First-principles data

compound  space group  system  functional  remark  result  measured
W3NbS7Se  #8  -  vdW-DF-C09  doubtful: it includes the strain energy of another functional's geometry  formation energy -1.1 eV per atom  -
TiHf6C5N2  #8  neutral Hf vacancy (site 4 of 6), 42-atom host supercell, chemical potentials taken from the elemental phases  PBEsol  -  ΔE_f 9.2 eV  -
ordered Ba0.75Ca0.25Mg  #123  In atom occupying a Mg lattice site (9-fold site), 1-in-16 replacement  PBEsol  -  substitutional energy -0.9 eV  -
Rh3Sn4  C2/m  -  r2SCAN+rVV10  -  density of states N(E) averaged over approximately E_F ± 0.2 eV 0.447 states/eV per atom  -
Ba2Ru7O18  P-1  -  r2SCAN+rVV10  -  density of states N(E) averaged over approximately E_F ± 0.4 eV 0.599 states/eV per atom  -
lutetium pyrosilicate  #96  -  r2SCAN  -  cell volume per atom 12 A^3/atom  volume 11.70 Å³/atom (293 K, diffraction)
SrRh2Al2  P4/nmm  -  r2SCAN  -  density of states N(E) averaged over approximately E_F ± 0.2 eV 0.410 states/eV per atom  -
(110) Ga2GeTe surface  #122  thickness t = 8.4 Å  LDA  doubtful: it includes the strain energy of another functional's geometry  surface energy γ 0.7 J m-2  -
(0001) Cu2Pt3 surface  #166  thickness t = 10.8 Å  LDA  doubtful  work function 6.1 eV  -
Pb5SnS6  C2/m  neutral S-on-Pb antisite (site 1 of 3), 36-atom cell  DD-RSH-CAM  -  theoretical largest gap near E_F 0.762 eV; theoretical E_gap (HOMO-LUMO) 0.762 eV  -
Zn4Mg2SSe5  #156  Al atom occupying a Zn lattice site (site 4 of 4), 6.25% Al doping  SOGGA  -  theoretical largest gap near E_F 1.534 eV; theoretical E_gap (HOMO-LUMO) 0.000 eV  -
Mg2Rh5NiB2  P4/mbm  neutral Mg-on-Ni antisite, 40-atom cell  HSE06  -  density of states N(E) averaged over approximately E_F ± 0.4 eV 0.249 states/eV per atom; spin polarisation in the vicinity of the Fermi level -1.63 %; total spin moment m_s of the cell 4.369 μ_B; largest local magnetic moment (spin contribution) 1.302 μ_B  -
ordered Cs0.5Rb0.5BiS2  #5  -  r2SCAN  -  lattice parameter a 9.254 Å; b lattice parameter 10.06 Å; lattice parameter c 7.200 Å; angle between the a and c axes of the conventional cell 120.5 °  -
BaAu4Bi  F-43m  -  AM05  -  formation energy -0.4 eV per atom  -
(11-20) PtLa2Ba surface  #166  thickness t = 6.3 Å  HSE06  -  theoretical VBM–CBM gap 0.0 eV  -
AlMo14W  #123  neutral Mo vacancy (site 2 of 5), cell size N_atoms = 32  v2-sregTM  -  density of states N(E) averaged over approximately E_F ± 0.4 eV 0.688 states/eV per atom  -
In5Al2P7  P1  Si substituting for In (site 2 of 5), 1 in 10  r2SCAN+D3(BJ)-ATM  doubtful  substitutional energy 1.4 eV  -
FeTiP  #189  -  r2SCAN  -  density of states N(E) averaged over approximately E_F ± 0.4 eV 0.651 states/eV per atom  -
Ta2Pt4Ni3  C2/m  (001) surface, 7.5 Å film  HSE06  -  work function 4.8 eV  -
Hf2ZrS4Se2  Cm  sheet, 2 layers  r2SCAN+D3(BJ)  -  direction-averaged hole mass m_h (harmonic mean) 0.244 m0  -
Cu2GeSSe2  Cmc21  -  PET-OMat-S (machine-learned potential)  -  bulk modulus B 63 GPa  -
BiSc5Se4  #71  neutral Sc vacancy (site 3 of 3), cell size N_atoms = 30  r2SCAN  -  density of states N(E) averaged over approximately E_F ± 0.4 eV 0.534 states/eV per atom  -
NbW  Amm2  (110) surface, 7.8 Å film  SOGGA  -  work function 4.0 eV  -
PtSSe  #166  vanadium atom occupying a Pt lattice site, 1-in-8 replacement  SOGGA11  doubtful: the moment doesn't fit the electron count, so bands are partly filled on this k-mesh  total spin moment m_s of the cell 1.156 μ_B; largest local magnetic moment (spin contribution) 1.211 μ_B  -